DFT results

We ran HSE06 on B-phase VO₂ (biaxially strained by +1% in the (100) plane) and found that its magnetic moment per atom is 0.3 Bohr magnetons per atom. When NiCuIn [#156] is calculated with revPBE, the D(E) averaged from about 0.4 eV below to about 0.4 eV above E_F is 0.503 states/eV per atom. When Janus SnSSe [#156] is calculated with LDA, the calculated VBM–CBM gap is 0.6 eV. As measured, SnSSe (alloy, P-3m1) has a band gap of 1.59 eV (nanostructure, diffuse reflectance). When Sr₄Bi₂PN [#38] is calculated with PBE, the cell volume per atom is 31 A^3/atom. We ran SevenNet-l3i5 (machine-learned potential) on WC-type NbN [P-6m2] (-0.75% biaxial strain in the (11-20) plane) (remark: without LO-TO splitting) and found that its highest Γ-point phonon frequency is 554 cm^-1. We ran WC on an ultrathin sheet of GeBiSbTe₄ (biaxial strain ε_∥ = +1%) (remark: doubtful) and found that its E_vac − E_VBM is 4.7 eV. We ran HSE06@PBE on wurtzite ZnO [P63mc] and found that its calculated smallest valence-to-conduction band gap at the same k-point is 2.670 eV. Experiment gives ZnO (P63mc) a band gap of 3.3 eV (hexagonal). When fluorite-type NiSi₂ (biaxially strained by +2% in the (111) plane) is calculated with WC, the D(E) averaged from about 0.2 eV below to about 0.2 eV above E_F is 0.319 states/eV per atom and the average v_F is 6.655 10⁵ m/s. When W₂MoReTe₈ [#6] (biaxially strained by -0.8% in the (001) plane) is calculated with PBE, the D(E) averaged from about 0.4 eV below to about 0.4 eV above E_F is 0.353 states/eV per atom. When KCuVN₂ [#115] (under uniaxial strain of +2% in the [110] direction) is calculated with PBEsol, the D(E) averaged from about 0.2 eV below to about 0.2 eV above E_F is 0.387 states/eV per atom, the spin polarisation in the vicinity of the Fermi level is 54.56 %, the maximum spin magnetic moment on a single atom is 0.902 μB, the strain energy per atom is 3.653 meV/atom and the σ_uniaxial (tensile > 0) is 4.192 GPa. When Zn4VN4 [P-43m] is calculated with HSE06, the maximum spin magnetic moment on a single atom is 1.172 μB. When PtNiSi₂ [#31] is calculated with PET-OMat-S (machine-learned potential), the cell volume per atom is 14 A^3/atom.